Within RPA@r2SCAN, MnB2SiO6 [R-3] is found to have a ΔHf of -2.63 eV atom⁻¹. Within HSE06, La2AsBi [P4/mmm] is found to have a ΔHf of -1.50 eV atom⁻¹. SbTaO4 [Cmc21] was studied in BEEF-vdW (remark: doubtful: it includes the strain energy of another functional's geometry), where its ΔHf equals -2.22 eV atom⁻¹. H8As2ClF [F-43m] was studied in RPA@r2SCAN, where its ΔHf equals -0.15 eV atom⁻¹. Within r2SCAN+D3(BJ), KAg2PCl6 [R3] is found to have a ΔHf of -0.94 eV atom⁻¹. Within r²SCAN, Eu2H3F [P-3m1] is found to have a ΔHf of -1.48 eV atom⁻¹. Within HSE06, PtPdFe3 [I4mm] (remark: doubtful: it includes the strain energy of another functional's geometry) is found to have a ΔHf of -0.23 eV atom⁻¹. Ba8Cu3Au3Zn2 [Fmm2] (Fmm2 ordering, 100% unlike pairs) was studied in HSE06 (remark: doubtful: it includes the strain energy of another functional's geometry), where its ΔHf equals -0.31 eV atom⁻¹. Cs2ScI5 [P4/mmm] was studied in MS0, where its ΔHf equals -1.65 eV atom⁻¹. Within PBEsol, Ba3Ga2O6 [R-3c] is found to have a ΔHf of -2.39 eV atom⁻¹. Within MS0, LaLuAl2O6 [P-3m1] (remark: doubtful: it includes the strain energy of another functional's geometry) is found to have a ΔHf of -3.34 eV atom⁻¹. C6H10ClNPbS2 [P-1] was studied in vdW-DF3-opt1 (remark: doubtful: it includes the strain energy of another functional's geometry), where its ΔHf equals -0.24 eV atom⁻¹. NbRu4Al3 [P4/mmm] was studied in OFR2, where its ΔHf equals -0.67 eV atom⁻¹. C2H7N3S2 [P-1] was studied in vdW-DF2 (remark: doubtful: it includes the strain energy of another functional's geometry), where its ΔHf equals 0.04 eV atom⁻¹. CdAl2O4 [R3m] was studied in r²SCAN, where its ΔHf equals -2.65 eV atom⁻¹. In the lab, CdAl2O4 (Fd-3m) shows a formation enthalpy of -1917 kJ/mol (298 K, Kubaschewski's thermochemical tables). Within r²SCAN, LiIn2Te3I [Cm] is found to have a ΔHf of -0.73 eV atom⁻¹. W2Ta3Ni [Cm] was studied in HSE06, where its ΔHf equals 0.23 eV atom⁻¹. PbGe10C3 [Imm2] was studied in r²SCAN, where its ΔHf equals 0.69 eV atom⁻¹. W4SO7 [R3] was studied in revTPSS (remark: doubtful: it includes the strain energy of another functional's geometry), where its ΔHf equals -1.28 eV atom⁻¹. PtRh4 [I4/m] was studied in HSE06, where its ΔHf equals -0.01 eV atom⁻¹. ordered Zr1.5Ti0.5CSn [P3m1] was studied in PBEsol, where its ΔHf equals -0.86 eV atom⁻¹. Within PBEsol, Au7Ag [Fm-3m] is found to have a ΔHf of -0.02 eV atom⁻¹. Sr2Cu2HgO2Se2 [I4/mmm] was studied in r²SCAN, where its ΔHf equals -1.26 eV atom⁻¹. Mn4Fe3Pd [Fmmm] was studied in r²SCAN (remark: doubtful: it includes the strain energy of another functional's geometry), where its ΔHf equals 0.30 eV atom⁻¹.